## ordered Ba₀.₅Ca₀.₅ZrO₃ in Amm2
rigid-ion Morse (force field) results
cell volume per atom: 14 Å³/atom

## ordered Sb₀.₅As₁.₅Ga in P3m1
DFT-PBEsol results
cell volume per atom: 26 Å³/atom

## zinc-blende CdTe
DFT-PBE results
cell volume per atom: 36 Å³/atom
expt.: volume = 34.01 Å³/atom (diffraction)

## ordered In₀.₈Ga₀.₂As₀.₆Sb₀.₄ in Cm, (010) in-plane biaxial strain of +0.8%
DFT-PBEsol results
cell volume per atom: 30 Å³/atom

## MoCu₂Al in F-43m
LAK results
remark: doubtful
cell volume per atom: 14 Å³/atom

## Ge₂Ga₂S₅ in P-3m1
rev-vdW-DF2 results
cell volume per atom: 19 Å³/atom

## ordered GeS₀.₂₅Se₀.₅Te₀.₂₅ in Pm, [100] axis strained uniaxially by +2.4%
rev-vdW-DF2 results
cell volume per atom: 24 Å³/atom

## Ga₂SiO₅ in Pnma, (010) in-plane biaxial strain of -3%
GFN1-xTB (tight binding) results
cell volume per atom: 12 Å³/atom